Calculated properties

## TlTaSe<sub>3</sub> (Pnma, No. 62)
HSE06 results
calculated direct gap E<sub>g</sub>^dir: 0.82 eV

## ordered Mg<sub>2.5</sub>Cd<sub>0.5</sub>AsP (P3m1, No. 156)
r2SCAN+rVV10 results
magnetization M: 0.00 Bohr magnetons per atom

## LiAuSe (Cmcm, No. 63)
r2SCAN+rVV10 results
ΔH<sub>f</sub>: -0.64 eV/atom

## Li<sub>5</sub>Co<sub>2</sub>F<sub>12</sub> (P312, No. 149)
r2SCAN+U results
volume per atom: 9.3 Å³ per atom

## Sr3Cu2O4 (Amm2)
HSE06 results
calculated band-gap energy: 3.04 eV

## TaVH2Se4 (P-6m2), gap: HSE06, wavelength: 589, thickness: 500
an independent-particle absorption spectrum (r2SCAN+rVV10, shifted to HSE06's gap) results
calculated offset of the absorption edge above E<sub>g</sub>: 1.01 eV
difference in optical absorption threshold between polarizations: 0.20 eV
abs. coeff. (589 nm): 0.00 per μm
theoretical maximum solar cell efficiency for a film 500 nm thick: 7.4 %
refractive index n (λ = 589 nm): 3.91
double refraction for 589 nm light: 0.727

## CsAlSiS<sub>4</sub> (I-4, No. 82)
r2SCAN+rVV10 results
volume per atom: 27.3 Å³ per atom

## ZrTl (I4/mcm)
r2SCAN results
ΔH<sub>f</sub>: -0.01 eV/atom

## SeOCl2 (P-1)
r2SCAN+D4 results
calculated band-gap energy: 3.26 eV

## CaTiO<sub>3</sub> (P4/mbm, No. 127)
HSE06 results
volume per atom: 11.1 Å³ per atom
observed: CaTiO3 (Pnma): volume 11.18 Å³/atom (298 K, diffraction)

## PuVH<sub>9</sub> (P-6m2, No. 187)
r2SCAN results
maximum on-site magnetic moment: 4.01 μB
Fermi-level spin polarization magnitude: 100 %

## SmAsO<sub>4</sub> (I4<sub>1</sub>/amd, No. 141), temperature: 1200
PET-OMat corrected by r2SCAN results
CTE anisotropy Δα (max − min over a, b and c) between 300 K and 1200 K, from MD using a DFT-corrected force field: 3.6 ppm/°C
unsigned secant linear expansion coefficient α from 300 K to 1200 K: 6.2 ppm/°C

## Y3MnTe6 (R3)
PBE results
magnetization M: 0.40 Bohr magnetons per atom

## LuCo<sub>2</sub>Be<sub>3</sub> (P6/mmm, No. 191)
r2SCAN results
maximum on-site magnetic moment: 1.01 μB
J<sub>s</sub>: 0.00 T
Fermi-level spin polarization magnitude: 0.0 %
energy gain of the FM state over the most stable alternative spin configuration: -17 meV per magnetic atom

## LaSmSb (P4/nmm)
r2SCAN results
D<sub>calc</sub>: 7.08 g/cm^3
E<sub>hull</sub> (compound itself excluded from the hull): 15 meV/atom
Fermi-level density of states: 0.72 per eV per atom

## IrIBr<sub>2</sub> (C2/m, No. 12)
r2SCAN+rVV10 results
ΔH<sub>f</sub>: -0.32 eV/atom

## YCuGa (P6<sub>3</sub>/mmc, No. 194)
r2SCAN results
shear modulus of elasticity: 51 GPa
elastic modulus (E): 129 GPa

## CsVO3 (Pbcm)
r2SCAN results
shear modulus of elasticity: 13 GPa
elastic modulus (E): 34 GPa

## CsSn (C2/c, No. 15)
HSE06 results
calculated band-gap energy: 1.48 eV

## Mo(OH)3 (P1)
PBE results
D<sub>calc</sub>: 4.25 g/cm^3
cohesive energy: 4.39 eV/atom

## SrSn (Cmcm, No. 63)
r2SCAN results
volume per atom: 34.9 Å³ per atom
observed: volume 34.25 Å³/atom (diffraction)

## RuPtAl2 (Fm-3m)
r2SCAN results
D<sub>calc</sub>: 10.73 g/cm^3
E<sub>hull</sub> (compound itself excluded from the hull): 36 meV/atom
cohesive energy: 5.76 eV/atom
Fermi-level density of states: 0.26 per eV per atom

## TeF<sub>4</sub> (P2<sub>1</sub>2<sub>1</sub>2<sub>1</sub>, No. 19)
r2SCAN+rVV10 results
magnetization M: 0.00 Bohr magnetons per atom

## Tl<sub>7</sub>Fe<sub>2</sub>O<sub>2</sub>Cl<sub>8</sub> (I4/mmm, No. 139)
PBEsol results
ΔH<sub>f</sub>: -0.99 eV/atom